First-principles data

Q: What does DFT-HSE06 give for orthorhombic Pd-In-Tl-Ga compound Pd6In3Tl2Ga (Cmmm, No. 65)?
A: The bulk modulus K is 113 GPa.

Task: estimate the DFT-HSE06 result for RbIO3 (Pmn21) (on the lattice of CsIO3).
Answer: computed lowest direct bandgap 3.887 eV and median energy of optical transitions 8.395 eV
Experimentally, unstrained RbIO3 (R3m) has a band gap of 4.0 eV (powder).

Task: estimate the sX-LDA result for monoclinic Ga2SeTe2 (Cc, No. 9) ((010) in-plane biaxial strain of -1%).
Answer: computed lowest direct bandgap 1.628 eV
Measurements on unstrained Ga2SeTe2 (defect zincblende with ordered vacancy planes, F-43m) find a band gap of 1.22 eV (optical transmission and reflectance).

Task: estimate the DFT-r2SCAN result for orthorhombic Y-Ir-Ga compound Y2Ir2Ga (Immm, No. 71).
Answer: computed band gap Eg 0.00 eV

Task: estimate the HISS+SOC result for monoclinic barium manganese hydride (Ba2MnH7) (Cm, No. 8) (using the Ba2ReH7 cell parameters).
Answer: computed band gap Eg 3.56 eV

Q: What does DFT-r2SCAN give for trigonal Sc2CH2 (P-3m1, No. 164) ((0001) in-plane biaxial strain of -0.5%)?
A: The strain along the (0001) plane normal is 0.284 %.

Task: estimate the DFT-PBEsol result for hexagonal barium rhodium silicide (BaRh6Si4) (P-6m2, No. 187).
Answer: density of states N(E) averaged over approximately EF ± 0.4 eV 0.361 states/eV per atom, Voigt–Reuss–Hill shear modulus 88.01 GPa, Young's modulus E in the Hill approximation 229.2 GPa, C11 299.6 GPa, C12 118.3 GPa and C13 154.3 GPa

Q: What does DFT-r2SCAN give for SrNi2Al3 (P6/mmm)?
A: The ΔHf is -0.40 eV/atom.

Q: What does MACE-MPA-0+D3(BJ) (machine-learned potential) give for trigonal AcScTeO6 (P312, No. 149)?
A: The C44 is 56.78 GPa, the VRH Poisson's ratio is 0.315, the longitudinal wave speed cL in a polycrystal is 5.585 km/s, the transverse wave speed cT in a polycrystalline solid is 2.903 km/s and the Debye characteristic temperature from elastic data is 394.9 K.

Task: estimate the DFT-r2SCAN result for Mg4Cu2SnGe (P-6m2).
Answer: ΔHf -0.01 eV/atom

Task: estimate the DFT-r2SCAN result for Ga3PAsSb (Cm).
Answer: average volume per atom 23.7 A^3/atom

Q: What does r2SCAN+SOC give for ScHf3Ti2 (Amm2)?
A: The ΔHf is 0.03 eV/atom.

Q: What does DFT-HSE06 give for trigonal NaGaSbH (P3m1, No. 156)?
A: The computed lowest direct bandgap is 1.797 eV.

Task: estimate the GW (G0W0@r2SCAN) result for monoclinic zinc aluminum zirconium nitride (ZnAl2ZrN4) (Pm, No. 6).
Answer: computed lowest direct bandgap 3.866 eV

Q: What does DFT-PBEsol give for Mg6SeTe5 (R3) (+3% biaxial strain in the (10-10) plane, other dimensions held)?
A: The strain energy is 14.24 meV/atom and the average of the two in-plane principal stresses (tension taken as positive) is 2.248 GPa.

Q: What does r2SCAN+rVV10 give for tetragonal manganese boride (Mn2B) (I4/mcm, No. 140)?
A: The density of states N(E) averaged over approximately EF ± 0.4 eV is 0.910 states/eV per atom.

Q: What does BLYP give for tetragonal Hf-Mn-Pd compound Hf3Mn2Pd (P4/mmm, No. 123)?
A: The average volume per atom is 17.2 A^3/atom.

Q: What does PBEsol+DMFT give for trigonal W2VSi2C5 (P3m1, No. 156)?
A: The maximum dynamically screened moment of a d shell in the paramagnetic state is 0.100 μ_B, the max. d-shell μ_inst is 1.686 μ_B and the quasiparticle mass enhancement is 1.053.

Task: estimate the r2SCAN+D3(BJ) result for FeAs2O (Pmc21).
Answer: a-axis length 3.500 angstrom, length of lattice vector b 7.386 angstrom, c 5.880 angstrom, mass density 4.843 g/cm³, average nearest-neighbour interatomic distance 2.022 angstrom and d_min(O–first shell) 1.865 angstrom

Task: estimate the DFT-HSE06 result for SrPb4Se2S3 (Immm).
Answer: computed lowest direct bandgap 1.427 eV

Task: estimate the r2SCAN+D3(BJ) result for monoclinic Sn2HfGeN4 (Cm, No. 8).
Answer: average volume per atom 15.2 A^3/atom

Q: What does DFT-PBEsol give for tetragonal Si2ClF5 (I4mm, No. 107) (remark: doubtful)?
A: The average volume per atom is 20.9 A^3/atom.

Task: estimate the DFT-PBEsol result for Hg6S2TeSe3 (P1).
Answer: bulk modulus K 52 GPa

Q: What does DFT-r2SCAN give for Cr4Ru (I4/m) (+2% biaxial strain in the (001) plane)?
A: The a-axis length is 6.566 angstrom, the c is 2.813 angstrom, the mass density is 8.464 g/cm³, the average nearest-neighbour interatomic distance is 2.488 angstrom, the d_min(Cr–first shell) is 2.466 angstrom and the maximum first-shell bond length around chromium is 3.053 angstrom.